Calculated properties

## AgInTeS (I2₁2₁2₁), [100] axis strained uniaxially by +1%
PET-MAD-S 1.6+D3(BJ) (machine-learned potential) results
atomic volume: 28.3 Å3/atom

## C₁₀H₆Cl₂N₂S₂ (P1̄), at 2 GPa
HSE06+D3 results
atomic volume: 11.4 Å3/atom
measured: C10H6Cl2N2S2 (P-1) at ambient pressure: volume = 12.72 Å³/atom (153 K, diffraction)

## Y₄GaAlN₆ (C2/m)
PBEsol results
atomic volume: 12.7 Å3/atom

## Ni₃AgCu₂Sn₂ (R3m)
MACE-MPA-0 (machine-learned potential) results
atomic volume: 14.4 Å3/atom

## OsNi₆Cu (P4/mmm)
PBEsol results
atomic volume: 10.9 Å3/atom

## Ti₃W₃Al₂C₄ (P3m1), [0001] axis strained uniaxially by -1.6%
PBEsol results
atomic volume: 11.9 Å3/atom

## Cs2NaYbCl6 (Fm-3m), -2.4% biaxial strain in the (001) plane
r2SCAN results
atomic volume: 29.1 Å3/atom

## C₉H₈BrNS (P1̄)
PET-OMat-S+D3(BJ) (machine-learned potential) results
remark: doubtful: the cell's symmetry or starting geometry may have kept it from a lower structure
atomic volume: 11.4 Å3/atom

## NpSb (P4/mmm)
HSE06 results
remark: doubtful: it relaxed to a cell whose proportions differ from the given one's by over 8%
atomic volume: 28.0 Å3/atom
measured: NpSb (Fm-3m): volume = 30.58 Å³/atom (diffraction)

## Yb₂Co₃NiSi₄ (C222)
PBEsol results
atomic volume: 14.1 Å3/atom

## Rb₂In₂As₂O (C2/m)
HSE06 results
atomic volume: 28.0 Å3/atom

## SnSe (I4/m), -1.6% biaxial strain in the (001) plane
r2SCAN results
atomic volume: 33.3 Å3/atom
measured: unstrained SnSe (Fm-3m): volume = 27.27 Å³/atom (diffraction)

## RuCoNi2Si8 (R-3m), at 6 GPa
r2SCAN results
atomic volume: 12.9 Å3/atom

## Cd5STe4 (C2/m)
r2SCAN results
atomic volume: 26.9 Å3/atom

## Ta₃NbRu₄ (I4/mmm), [110] axis strained uniaxially by +0.8%
PET-MAD-S 1.6 (machine-learned potential) results
atomic volume: 15.9 Å3/atom

## CdZn₇O₈ (P3m1), +2% equibiaxial strain in (112̄0)
r2SCAN results
atomic volume: 12.6 Å3/atom

## Pt₂NiGa (P4/mmm)
MS-B86bl results
atomic volume: 13.6 Å3/atom

## MnZnGa₄O₈ (F4̄3m), +1% equibiaxial strain in (111)
MACE-MPA-0 (machine-learned potential) results
atomic volume: 11.2 Å3/atom

## ZnGeO3 (R32)
r2SCAN results
atomic volume: 9.8 Å3/atom

## PdAgSn₆ (P1̄)
HSE06 results
atomic volume: 24.5 Å3/atom

## La4PS7 (P-4m2)
SevenNet-0 (machine-learned potential) results
atomic volume: 22.5 Å3/atom

## InB7N8 (Imm2)
rev-vdW-DF2 results
atomic volume: 10.2 Å3/atom

## Ba₄Zr₃TiO₁₂ (P4/mmm), at 2 GPa
r2SCAN results
atomic volume: 14.2 Å3/atom

## Pb2HFBr2 (P-4m2)
HSE06 results
atomic volume: 23.0 Å3/atom